{"formula": "Cs2Ag2ZrS4", "sg": "C222", "xc": "DFT-r2SCAN", "volume per atom [Å³/atom]": 29.6}
{"formula": "Cd3HgS3Se", "sg": "R3m", "xc": "DFT-PBEsol", "volume per atom [Å³/atom]": 25.7}
{"formula": "tellurium disulfide", "sg": "R-3m", "xc": "rVV10", "volume per atom [Å³/atom]": 25.7}
{"formula": "15R-carborundum", "sg": "R3m", "xc": "Tersoff (force field)", "volume per atom [Å³/atom]": 10.1, "experiment": "SiC (P3m1): volume = 10.34 Å³/atom (diffraction)"}
{"formula": "dimagnesium iron hexahydride", "sg": "Fm-3m", "xc": "DFT (LDA)", "volume per atom [Å³/atom]": 6.8, "experiment": "volume = 7.38 Å³/atom (diffraction)"}
{"formula": "Y3AgO6", "sg": "P2/m", "xc": "DFT-PBEsol", "volume per atom [Å³/atom]": 13.1}
{"formula": "h-boron nitride", "sg": "P6_3/mmc", "case": "+1.2% uniaxial strain along [1-100]", "xc": "r²SCAN+rVV10", "volume per atom [Å³/atom]": 8.8, "experiment": "unstrained BN (P63/mmc): volume = 9.04 Å³/atom (diffraction)"}
{"formula": "Bi2SbAsSe2Te4", "sg": "Pm", "xc": "r²SCAN+D3(BJ)", "volume per atom [Å³/atom]": 31.0}
{"formula": "zinc monoxide", "sg": "I4cm", "xc": "DFT-r2SCAN", "volume per atom [Å³/atom]": 13.3, "experiment": "ZnO (P63mc): volume = 11.90 Å³/atom (293 K, diffraction)"}
{"formula": "MgScPtCu", "sg": "F-43m", "xc": "DFT (LDA)", "volume per atom [Å³/atom]": 15.5}
{"formula": "Li2PbGeTe4", "sg": "I-42m", "xc": "DFT-r2SCAN", "volume per atom [Å³/atom]": 30.1}
{"formula": "IrGe", "sg": "R-3m", "xc": "PET-OMAD-S (machine-learned potential)", "volume per atom [Å³/atom]": 16.6, "experiment": "IrGe (Pnma): volume = 15.37 Å³/atom (diffraction)"}